T′-phase lanthanum cuprate | DFT (PBEsol) | cell length a: 3.963 Å | lattice constant c: 12.51 Å | density: 6.852 g/cm³ | nearest-neighbor distance averaged over all atoms: 2.195 Å; vs expt.: a = 3.77, c = 13.25 Å (K2NiF4 type); La2CuO4 (Cmce): density 7.03 g/cm³ (single crystal, annealed in N2)
Sr2TiRuO6 in P4/mmm, on the lattice of Ba2TiRuO6 | DFT (PBEsol) | magnetic moment per atom: 0.0 μB/atom
cubic ruthenium tetroxide in P-43n | r2SCAN+rVV10 | electron band mass: 2.17 m₀
tetragonal ordered AlP0.5As0.5 in P-4m2 | PET-OMAD-S (machine-learned potential) (remark: without LO-TO splitting) | top zone-centre optical mode: 409 cm-1
LiCuAl2 in P-3m1 | PET-MAD-S 1.6 (machine-learned potential) | C44: 9.29 GPa | ν_H: 0.177
PbO, sheet | DFT (PBEsol) | E_vac − E_CBM: 2.2 eV
trigonal Ga5AlN6 in P3m1, under biaxial strain of -0.5% in the (0001) plane | PBEsol+D3(BJ) | hole effective mass (harmonic mean over directions): 0.509 m₀
orthorhombic InGaPAs in Pmm2 | PET-OMat-S (machine-learned potential) | E_f: -0.3 eV/atom
monoclinic Sc2InAl3Mg3O12 in Cm, under biaxial strain of +0.5% in the (001) plane | DFT (r2SCAN) | strain energy: 0.440 meV/atom | direction-averaged in-plane stress σ_ip (positive for tension): 1.524 GPa
trigonal Zr3Mo2CrN6 in P3m1 | DFT (PBEsol) (remark: not the ground state) | atomic volume: 11 A^3/atom
rhombohedral PbCaF4 in R-3m | PW91 | mean clamped-ion dielectric constant: 2.818 | long-wavelength refractive index n_∞ averaged over polarisation directions: 1.679 | signed birefringence (n_ε − n_ω): -0.003
FeAlNAs in P3m1 | SCAN (remark: not the ground state) | magnetic moment per atom: 1.1 μB/atom
RbInS2 in P63/mmc | MACE-MPA-0 (machine-learned potential) | E_f: -0.9 eV/atom
tetragonal ScMn2AlAs in I4mm, without spin polarization | DFT (LDA) | atomic volume: 14 A^3/atom
orthorhombic PbSnSSe in Pmm2 | DFT (PBE) | cell length a: 4.243 Å | lattice parameter b: 6.025 Å | lattice constant c: 4.400 Å | density: 6.451 g/cm³ | nearest-neighbor distance averaged over all atoms: 2.883 Å | shortest S–neighbor distance in the first coordination shell: 2.753 Å
GdPtZn in Pnma | PBE+U | cell length a: 7.118 Å | lattice parameter b: 4.129 Å | lattice constant c: 8.284 Å
rhombohedral InGa2AlO6 in R3, under biaxial strain of +2.4% in the (0001) plane | DFT (PBEsol) | atomic volume: 10 A^3/atom
monoclinic In3Ga3PSb5 in Cm | PET-OMAD-S (machine-learned potential) | bulk modulus: 48 GPa
ice VIII (water), under biaxial strain of +0.5% in the (001) plane | HSE06@PBE | theoretical energy band gap: 7.2 eV; vs expt.: unstrained H2O (ice, P63/mmc): optical gap 7.4 eV (ultraviolet absorption edge)
trigonal Fe3Co2Pd in P-3m1 | EAM (force field) | bulk modulus: 185 GPa
cubic LuHg in Pm-3m, same cell size and shape as LaHg | RPBE | density of states within about 0.2 eV of the Fermi energy: 0.753 states/eV per atom | mean carrier speed at the Fermi energy: 5.569 10⁵ m/s
rhombohedral ordered In0.4Ga0.6P in R3m, at 6 GPa | GFN1-xTB (tight binding) | atomic volume: 22 A^3/atom
Sc3C2F in P-3m1 | GW (G₀W₀@PBE) | theoretical energy band gap: 0.8 eV
rhombohedral AlBP2 in R3m | DFT (r2SCAN) | atomic volume: 16 A^3/atom
hexagonal HfNbN2 in P-6m2 | DFT (PBE) | atomic volume: 11 A^3/atom
trigonal Pb5Ge11 in P3m1 | PET-OMat-S (machine-learned potential) | softest optical mode frequency at q = 0 (negative if unstable): 18.09 cm-1
cubic Mo2Co in Fm-3m | SevenNet-l3i5 (machine-learned potential) (remark: not the ground state; without LO-TO splitting) | top zone-centre optical mode: 230 cm-1
monoclinic Ge2N2O in Cc, +0.5% [010] uniaxial strain | DFT (PBEsol) | atomic volume: 13 A^3/atom; vs expt.: unstrained Ge2N2O (Cmc21): volume 13.68 Å³/atom (diffraction)
orthorhombic NbWO4 in Cmmm, ε_biax = -2.4% in the (100) plane, all other strains zero | DFT (LDA) | theoretical energy band gap: 0.0 eV
HfTiNi6 in P-6m2 | DFT (PBE) | atomic volume: 12 A^3/atom
YScAl2O6 in I-42m | DFT (PBE) | density: 4.734 g/cm³ | nearest-neighbor distance averaged over all atoms: 1.953 Å | cell length a: 5.206 Å | lattice constant c: 7.348 Å | average distance from the Sc site to its 4 nearest neighbors: 2.188 Å
NiFe2Cr2O8 in Cmce | PBE+U | cell length a: 6.036 Å | lattice parameter b: 11.61 Å | lattice constant c: 8.317 Å